Simulation summary

Calculations on a neutral bromine-site vacancy (VBr) (15-fold site) in Br2 H12 Sr7 (No. 174) (63 atoms per supercell) with DD-r²SCANH yield a computed largest spacing between adjacent energy levels near the Fermi level of 2.741 eV, a computed HOMO-LUMO gap of 2.055 eV, a cell spin magnetic moment of 1 μ_B and a maximum atom-resolved spin moment of 0.013 μ_B. Calculations on As1 S3 Sc4 (No. 139) with BEEF-vdW yield an electronic density of states near the Fermi level (within about 0.2 eV) of 0.507 states/eV per atom. With WC, we obtain for substitutional lead on the indium site (PbIn) in In1 La2 O6 Sc1 (No. 14) (sublattice concentration 1/4) (remark: doubtful: it includes the strain energy of another functional's geometry) a ΔE_sub of 2.89 eV. Calculations on substitutional rhenium on the silicon site (ReSi) (site 4 of 5) in 15R-SiC (No. 160) (sublattice concentration 1/35) with MACE-MPA-0+D3(BJ) (machine-learned potential) yield a ΔE_sub of 3.60 eV. When S3 Sn1 Zr1 (Pnma) is measured, the band gap is 1.21 eV (powder, optical measurement). Calculations on S3 Sn1 Zr1 (No. 62) with PBEsol yield a computed energy gap of 0.75 eV. With PBEsol, we obtain for SnSe (I4/mmm) an electronic density of states near the Fermi level (within about 0.2 eV) of 0.132 states/eV per atom. Calculations on Hf1 P2 Sb2 Zr3 (No. 8) with BEEF-vdW yield an electronic density of states near the Fermi level (within about 0.4 eV) of 0.317 states/eV per atom. With PBEsol, we obtain for CoPdNi3 (Imm2) an average volume per atom of 11.3 Å³/atom.